First-principles data

* Mn$_3$CoGa$_4$ [P4/mmm, No. 123], -1% biaxial strain in the (110) plane: PBEsol out-of-plane strain normal to (110) 1.001 %
* Ag$_4$Ge$_2$S$_4$TeSe [Cm, No. 8], -2% biaxial strain in the (001) plane: GW (G0W0@r²SCAN) computed energy gap 1.28 eV
* monoclinic NbTe$_2$, -0.5% biaxial strain in the (100) plane: r2SCAN (remark: doubtful) lattice parameter along the a axis 15.11 Å; vs experiment: NbTe2 (C2/m): a = 19.321, b = 3.634, c = 9.308 Å (295 K, powder XRD, on the paper's own axes)
* Ba2ScBiO6 [Fm-3m]: PBEsol G$_H$ 85.07 GPa, VRH Young's modulus 211.0 GPa, elastic constant C$_{11}$ 259.3 GPa, elastic constant C$_{12}$ 73.60 GPa, elastic constant C$_{44}$ 80.25 GPa
* EuMg$_5$ [F-43m, No. 216]: r2SCAN volume 26.1 Å³/atom; vs experiment: EuMg5 (P63/mmc): volume = 28.07 Å³/atom (diffraction)
* TiW2Al2 [P4/mbm]: r2SCAN N(E) within ~0.2 eV of E$_F$ 0.318 states/eV per atom, G$_H$ 122.6 GPa, VRH Young's modulus 303.5 GPa, elastic constant C$_{11}$ 330.6 GPa, elastic constant C$_{12}$ 114.4 GPa, elastic constant C$_{13}$ 130.8 GPa
* Ir6SnGe [P4/nbm]: LDA (remark: doubtful: it includes the strain energy of another functional's geometry) formation energy -0.01 eV atom⁻¹
* AlAsSSe3 [P1]: MACE-MPA-0+D3(BJ) (machine-learned potential) volume 25.0 Å³/atom
* Ag$_2$FeSnS$_4$ [Fmm2, No. 42], +2% biaxial strain in the (001) plane: HSEsol highest spin magnetic moment among all atomic sites 3.433 μB
* AlSc2InN4 [P2/m]: PBEsol static dielectric constant ε$_0$ 50.7
* Mo3GaC2 [P63/mmc], on the lattice of Nb3GaC2: HSE03 computed energy gap 0.00 eV
* Mg$_2$Cd$_5$O$_7$ [Imm2, No. 44]: PBEsol volume 14.9 Å³/atom